Compound, Symmetry, Case, Method, Remark, Result, experiment
BaScSiF, "P4/nmm, No. 129", "+1.5% (100) biaxial strain, out-of-plane dimension fixed", PBEsol, without LO-TO splitting, highest-frequency Γ mode without LO–TO splitting 304 cm⁻¹, -
Sr2CuIn3, "Cm, No. 8", -, r2SCAN, -, volume 27 A^3/atom, -
Au2SnSb, "R-3m, No. 166", -, LDA, -, volume 22 A^3/atom, -
infinite-layer CaFeO2, "P4/mmm, No. 123", with the lattice vectors of CaCuO2, PBEsol, -, lowest ω_opt(Γ) (< 0 if imaginary) 198.6 cm⁻¹, -
Ti5Pb, "P2/m, No. 10", -, r2SCAN, -, ρ 6.786 g/cm³; average nearest-neighbor distance 2.852 Å; average nearest-neighbor distance around Pb (CN = 12) 3.007 Å, -
1T-VSe2, P-3m1, +1% uniaxial strain along [0001], HSE06+D3(BJ), -, density of states within about 0.2 eV of the Fermi energy 0.203 states/eV per atom; spin polarisation near the Fermi level 75.76 %; largest local spin magnetic moment μ_spin 1.282 μB; strain energy 0.352 meV per atom; axial stress under uniaxial loading (tensile positive) 0.516 GPa, -
Ti6Ga2BC, "Fm-3m, No. 225", -, rVV10, -, density of states within about 0.4 eV of the Fermi energy 0.670 states/eV per atom; formation energy referenced to the Pm-3m phases of Ti3GaC and Ti3GaB -2.667 meV per atom, -
Ba4ZnAu, P4/mmm, -, r2SCAN+D4+SOC, -, volume 42 A^3/atom, -
MnNi2Ga, Fm-3m, -, PET-OMat-S (machine-learned potential), -, lowest ω_opt(Γ) (< 0 if imaginary) 159.4 cm⁻¹, -
KBiSe2, "R3m, No. 160", external pressure of 3 GPa, LDA, -, volume 27 A^3/atom, "KBiSe2 (R-3m) at ambient pressure: volume = 30.22 Å³/atom (298 K, diffraction)"
NiAgCu2, "I-4m2, No. 119", -, MACE-MPA-0 (machine-learned potential), -, volume 13 A^3/atom, -
LaNiCuSi, "P-6m2, No. 187", -, r2SCAN, -, ρ 6.634 g/cm³; average nearest-neighbor distance 2.518 Å; lattice parameter a 4.069 Å; length of lattice vector c 10.10 Å; mean distance d_avg of the 14 nearest atoms from the La site 3.254 Å, -
B1 NaH, -, -, PBEsol, -, bulk modulus 24 GPa, "bulk modulus = 19.4 GPa (powder, high-pressure X-ray diffraction)"
ordered Rb0.5K0.5ZnP, "P-3m1, No. 164", -, LAK, -, calculated lowest direct bandgap 1.463 eV, -
antiferrodistortive SrTiO3, -, uniaxial [100] strain of +1%, rigid-ion Morse (force field), doubtful, strain energy 0.943 meV per atom; axial stress under uniaxial loading (tensile positive) 2.481 GPa, -
ScNbO4, "C2/m, No. 12", -, LDA, -, hole eff. mass (directional harmonic avg.) 5.974 m₀, -
LuBiO4, "C2/c, No. 15", with the lattice vectors of ScBiO4, r2SCAN, without LO-TO splitting, highest-frequency Γ mode without LO–TO splitting 692 cm⁻¹, -
CrB-type VB, "Cmcm, No. 63", -, r2SCAN, -, density of states within about 0.2 eV of the Fermi energy 0.290 states/eV per atom; mean Fermi velocity ⟨vF⟩ 4.149 10⁵ m/s, -
Ca3AlN3, "P4/mmm, No. 123", uniaxial [001] strain of +2%, WC, without LO-TO splitting, highest-frequency Γ mode without LO–TO splitting 927 cm⁻¹, -
La5LuBi2O6, "Cm, No. 8", -, MACE-MPA-0 (machine-learned potential), -, volume 22 A^3/atom, -
ordered Y3MgAl0.5In1.5, "I4mm, No. 107", -, PET-MAD-S 1.6 (machine-learned potential), -, bulk modulus 53 GPa, -
BaSrInGaAl2, Imm2, -, r2SCAN+D3(BJ)+SOC, doubtful: it includes the strain energy of another functional's geometry, formation energy referenced to the P4mm phases of BaSrGa2Al2 and BaSrIn2Al2 6.656 meV per atom, -
TaNb6Zn, Pm-3, -, BLYP, -, density of states within about 0.2 eV of the Fermi energy 1.240 states/eV per atom, -
CaIr2SiP, "I4mm, No. 107", -, BEEF-vdW, -, enthalpy of formation -0.9 eV atom⁻¹, -